Calculated properties

Q: What does EAM (force field) give for FeCoNi2 (space group No. 51)?
A: The B_0 is 160 GPa.

Task: estimate the GGA-PBEsol result for SnSiN2O (space group Cc).
Answer: B_0 70 GPa

Q: What does PET-OMAD-S (machine-learned potential) give for ordered Zr0.25Ti0.75Si (space group No. 6)?
A: The B_0 is 143 GPa.

Task: estimate the PET-OMat-S (machine-learned potential) result for InAlP2 (space group P3m1).
Answer: B_0 69 GPa

In the lab, MoSi2 (I4/mmm) shows a bulk modulus of 210 GPa.
Task: estimate the MACE-MPA-0 (machine-learned potential) result for β-MoSi2 (space group P6222).
Answer: B_0 261 GPa

Q: What does PET-OMAD-S (machine-learned potential) give for ordered Ge0.5Sn2.5N4 (space group No. 216)?
A: The B_0 is 180 GPa.

Q: What does PET-OMat-S (machine-learned potential) give for FeCo2Ni (space group No. 166)?
A: The B_0 is 142 GPa.

When Ru (P63/mmc) is measured, the bulk modulus is 321 GPa.
Q: What does EAM (force field) give for fcc Ru?
A: The B_0 is 326 GPa.

Task: estimate the MACE-MPA-0 (machine-learned potential) result for H2FeSeO5 (space group No. 15).
Answer: B_0 45 GPa

Experiment gives RbCl (Fm-3m) a bulk modulus of 18.7 GPa (4.2 K).
Task: estimate the PET-OMat-S (machine-learned potential) result for B1 RbCl.
Answer: B_0 14 GPa

Q: What does GGA-PBEsol give for LiAlS2 (space group No. 156)?
A: The B_0 is 43 GPa.

Task: estimate the MACE-MPA-0 (machine-learned potential) result for YBaCuRuO5 (space group No. 99).
Answer: B_0 110 GPa

Task: estimate the CHGNet 0.3.0 (machine-learned potential) result for PdCoOSe (space group No. 160).
Answer: B_0 62 GPa

When C (Fd-3m) is measured, the bulk modulus is 443 GPa (diamond).
Q: What does revTPSS give for cubic diamond (C)?
A: The B_0 is 441 GPa.

Q: What does SevenNet-0 (machine-learned potential) give for VTa2NbO8 (space group No. 35)?
A: The B_0 is 193 GPa.

Q: What does SevenNet-0 (machine-learned potential) give for Ba3SiS (space group No. 221)?
A: The B_0 is 23 GPa.